Calculated properties

Compound	Space group	Method	Remark	Result	expt.
Au4PtGd	R3m	r2SCAN	-	maximum local magnetic moment 7.08 Bohr magnetons; saturation magnetisation μ_0M_s 0.73 T; modulus of the electron spin polarization P(EF) 28 %; energy advantage of parallel spin alignment over the best alternative arrangement 5 meV per magnetic atom	-
MnBiS2Br	C2/m	r²SCAN+rVV10	-	maximum local magnetic moment 4.35 Bohr magnetons; saturation magnetisation μ_0M_s 0.00 T; energy advantage of parallel spin alignment over the best alternative arrangement -30 meV per magnetic atom	-
CoCs2O3	C2/m	r²SCAN+U	-	maximum local magnetic moment 2.84 Bohr magnetons; saturation magnetisation μ_0M_s 0.00 T; energy advantage of parallel spin alignment over the best alternative arrangement -289 meV per magnetic atom	-
Gd7Pd3	P63mc	PBE	-	maximum local magnetic moment 7.17 Bohr magnetons; saturation magnetisation μ_0M_s 2.22 T; modulus of the electron spin polarization P(EF) 17 %; energy advantage of parallel spin alignment over the best alternative arrangement 0.0 meV per magnetic atom	-
TiRu2Sb	I4/mmm	r²SCAN+rVV10	the magnetic order is undecided	maximum local magnetic moment 0.47 Bohr magnetons; saturation magnetisation μ_0M_s 0.19 T; modulus of the electron spin polarization P(EF) 88 %; energy advantage of parallel spin alignment over the best alternative arrangement 2 meV per magnetic atom	-
LiV2O4	P21212	r²SCAN+U	-	maximum local magnetic moment 1.41 Bohr magnetons; saturation magnetisation μ_0M_s 0.54 T; modulus of the electron spin polarization P(EF) 100 %; energy advantage of parallel spin alignment over the best alternative arrangement 20.4 meV per magnetic atom	-
ZnEuAsF	P4/nmm	r2SCAN	-	maximum local magnetic moment 6.72 Bohr magnetons; saturation magnetisation μ_0M_s 0.00 T; energy advantage of parallel spin alignment over the best alternative arrangement -1 meV per magnetic atom	-
AlFe2B2 MAB phase	-	r2SCAN	-	maximum local magnetic moment 1.56 Bohr magnetons; saturation magnetisation μ_0M_s 0.77 T; modulus of the electron spin polarization P(EF) 77 %; energy advantage of parallel spin alignment over the best alternative arrangement 15 meV per magnetic atom	ordered moment = 1 μB (orthorhombic AlFe2B2 type, powder, for Fe, magnetometry), saturation moment per atom = 0.5 μB (orthorhombic AlFe2B2 type, powder, SQUID magnetometry)
ScMnNa2O3F	P6_3mc	r²SCAN+U	-	maximum local magnetic moment 3.96 Bohr magnetons; saturation magnetisation μ_0M_s 0.00 T; energy advantage of parallel spin alignment over the best alternative arrangement -139 meV per magnetic atom	-
FeCsSe2	I-4m2	r²SCAN+rVV10	-	maximum local magnetic moment 3.47 Bohr magnetons; saturation magnetisation μ_0M_s 0.00 T; energy advantage of parallel spin alignment over the best alternative arrangement -423 meV per magnetic atom	-
FeCoSiO4	Cmc2_1	r²SCAN+U	-	maximum local magnetic moment 3.46 Bohr magnetons; saturation magnetisation μ_0M_s 0.00 T; energy advantage of parallel spin alignment over the best alternative arrangement -3 meV per magnetic atom	-
Cu3EuBa2O7	Pmmm	r2SCAN	-	maximum local magnetic moment 6.02 Bohr magnetons; saturation magnetisation μ_0M_s 0.00 T; modulus of the electron spin polarization P(EF) 0.0 %; energy advantage of parallel spin alignment over the best alternative arrangement -54 meV per magnetic atom	-
MnRh2Sb	I4/mmm	r2SCAN	-	maximum local magnetic moment 3.97 Bohr magnetons; saturation magnetisation μ_0M_s 0.85 T; modulus of the electron spin polarization P(EF) 5 %	-
YEuN2	P4/nmm	r2SCAN	-	maximum local magnetic moment 6.20 Bohr magnetons; saturation magnetisation μ_0M_s 1.14 T; modulus of the electron spin polarization P(EF) 100 %; energy advantage of parallel spin alignment over the best alternative arrangement 5 meV per magnetic atom	-
VNaO2	Pnma	r²SCAN+U	-	maximum local magnetic moment 1.45 Bohr magnetons; saturation magnetisation μ_0M_s 0.00 T; energy advantage of parallel spin alignment over the best alternative arrangement -51 meV per magnetic atom	VNaO2 (C2/m): ordered moment = 0.98 μB (powder, for V)
FeKRb2F6	C2/m	HSE06	-	maximum local magnetic moment 4.13 Bohr magnetons; saturation magnetisation μ_0M_s 0.33 T; energy advantage of parallel spin alignment over the best alternative arrangement 0.0 meV per magnetic atom	-